Calculations on RbVBr₃ (P6₃/mmc) with r²SCAN+U+rVV10 and HSE06 yield a static dielectric constant of 7.5.

With r²SCAN+U and HSE06, we obtain for Y₂MnO₄(AsO₄) (I4̄m2) a static dielectric constant of 10.8.

Calculations on InGaS₃ (P6₁) with r2SCAN meta-GGA yield a static dielectric constant of 9.6.

Calculations on LaAlTeO₆ (P3̄1c) with r2SCAN meta-GGA yield a static dielectric constant of 13.6.

Calculations on lead chloride iodide (Pnma) with r²SCAN and r²SCAN+rVV10 yield a static dielectric constant of 68.4.

Calculations on CaWON₂ (P1) with r2SCAN meta-GGA yield a static dielectric constant of 53.5.

Calculations on Ca₂NiN₂ (I4/mmm) with r²SCAN and HSE06 yield a static dielectric constant of 14.6.

With r²SCAN and r²SCAN+rVV10, we obtain for K₃NaSn₃Se₈ (P4/nbm) a static dielectric constant of 8.5.

Calculations on SrSc₂Te₄ (Pnma) with r²SCAN and r²SCAN+rVV10 yield a static dielectric constant of 18.8.

Calculations on Zn3(BO3)(PO4) (Cm) with r2SCAN meta-GGA yield a static dielectric constant of 9.7.

Calculations on europium vanadate (I4₁/amd) with r²SCAN and HSE06 yield a static dielectric constant of 15.1. Experimentally, it has a static permittivity of 11.6 (polycrystal, microwave dielectric measurement).

Calculations on Mg₁₄MnVO₁₆ (P4/mmm) with r²SCAN+U and HSE06 yield a static dielectric constant of 10.3.

With r²SCAN and HSE06, we obtain for CaPtF5 (C2/c) a static dielectric constant of 5.9.

Calculations on ordered In₀.₅Ga₀.₅Te₀.₅Se₀.₅ (P3m1) with r²SCAN and r²SCAN+rVV10 yield a static dielectric constant of 12.0.

Calculations on Yb₄OCl₆ (P6₃mc) with r2SCAN meta-GGA yield a static dielectric constant of 9.7.

Calculations on AsS₂ (C2) with r²SCAN and r²SCAN+rVV10 yield a static dielectric constant of 9.7.

With r²SCAN and r²SCAN+rVV10, we obtain for AgBiTeSe (P6₃mc) a static dielectric constant of 53.6.

With r2SCAN meta-GGA, we obtain for CoAsS (P213) a static dielectric constant of 22.9.

With r²SCAN and HSE06, we obtain for La₂AgPtO₆ (C2/m) a static dielectric constant of 21.7.

With r2SCAN meta-GGA, we obtain for Ca₃GeN₃ (R3̄) a static dielectric constant of 13.8.

With r²SCAN+U and HSE06, we obtain for Cr₄V₂O₉ (P3̄c1) a static dielectric constant of 12.7.

With r²SCAN+U+rVV10 and HSE06, we obtain for Ni(H₂PO₄)₂·2H₂O (P2₁/c) a static dielectric constant of 5.0.

Calculations on Ag₂Ni₃F₈ (C2/m) with r²SCAN+U and HSE06 yield a static dielectric constant of 5.3.

With r²SCAN and HSE06, we obtain for Lu₂MnS₄ (Fd3̄m) a static dielectric constant of 12.1.